Simulation summary

Tl2SnF4 in Fmm2 was studied in HSE06, where its computed least direct gap equals 2.88 eV.
Within HSE06, Na3Ag3P2 in R-3m is found to have a computed least direct gap of 1.05 eV.
Within HSE06, (HF)4(NO2F) in P1 is found to have a computed least direct gap of 6.76 eV.
Within HSE06, GeSiHI in P3m1 is found to have a computed least direct gap of 1.59 eV.
Within HSE06, K2CuSb in Cmcm is found to have a computed least direct gap of 1.98 eV.
Within r2SCAN+U, O3-LiCrO2 is found to have a computed least direct gap of 3.48 eV.
Li2BeSiS4 in I-4 was studied in HSE06, where its computed least direct gap equals 4.24 eV.
AgBiSeS in Cc was studied in HSE06, where its computed least direct gap equals 0.93 eV.
Within HSE06, KBaSeCl in R3m is found to have a computed least direct gap of 2.99 eV.
Li2MgH4 in Pbam was studied in r2SCAN+rVV10, where its computed least direct gap equals 4.65 eV.
Within HSE06, 3R-MoTe2 in R3m is found to have a computed least direct gap of 1.47 eV. In experiments on MoTe2 (P63/mmc), the smallest direct gap is 1.06 eV (roughly, as the A exciton's energy, at an unstated temperature, by spectroscopic ellipsometry, on exfoliated multilayer flakes).
Within HSE06, IrICl2 in Cmcm is found to have a computed least direct gap of 0.74 eV.
BaZnV2O7 in P21/c was studied in HSE06, where its computed least direct gap equals 4.72 eV.
Na5TiNb3O12 in P3 was studied in HSE06, where its computed least direct gap equals 4.15 eV.
Al3PS6 in R-3 was studied in r2SCAN, where its computed least direct gap equals 1.77 eV.
Within r2SCAN+rVV10, Na2LiRhH6 in P-3m1 is found to have a computed least direct gap of 3.37 eV.
LiAsTe2 in R-3m was studied in HSE06+D3, where its computed least direct gap equals 1.67 eV, its density equals 5.98 g/cm³ and its energy above competing phases equals 45 meV/atom.
Within r2SCAN, HgGa2Te4 in Cmc21 is found to have a computed least direct gap of 0.95 eV.
Within HSE06, Na2NiO2 in Immm is found to have a computed least direct gap of 3.59 eV.
ZnGa2AsP2H3Se in P21 was studied in HSE06, where its computed least direct gap equals 2.72 eV, its density equals 3.79 g/cm³ and its energy above competing phases equals 57 meV/atom.
Ag3AsO4 in P-43n was studied in HSE06, where its computed least direct gap equals 1.39 eV. As measured, Ag3AsO4 (P-43n) has an optical gap of 1.55 eV (from a Tauc plot for direct transitions, at an unstated temperature, by diffuse reflectance, on a powder).
Within HSE06, Ag2Te in P4/nmm (spin-restricted) is found to have a computed least direct gap of 2.33 eV and a density of 6.30 g/cm³. Experimentally, Ag2Te (hessite, III, monoclinic, P21/c) has a density of 8.405 g/cm³ (298 K, X-ray density).
Within HSE06, Cs2AgAlF6 in R-3m is found to have a computed least direct gap of 5.55 eV.
Within HSE06, Ga3IrTeS2 in Cm is found to have a computed least direct gap of 2.38 eV.
PtZrSe4 in R-3m was studied in HSE06, where its computed least direct gap equals 1.56 eV.
LiGa2SbO6 in R3 was studied in r2SCAN, where its computed least direct gap equals 3.38 eV.
Zn2PoO3Cl2 in Pna21 was studied in r2SCAN+rVV10, where its computed least direct gap equals 3.49 eV.
Within HSE06, Ra2LaI2Br5 in P21/m is found to have a computed least direct gap of 4.57 eV.
ZnBe2(BO3)2 in P-1 was studied in HSE06, where its computed least direct gap equals 7.42 eV.
Within HSE06, CsAl2S3Br in C2 is found to have a computed least direct gap of 4.82 eV.
Within HSE06, FeOCl-type TiNI is found to have a computed least direct gap of 0.59 eV.
Ac2GeI2 in R-3m was studied in HSE06, where its computed least direct gap equals 0.87 eV.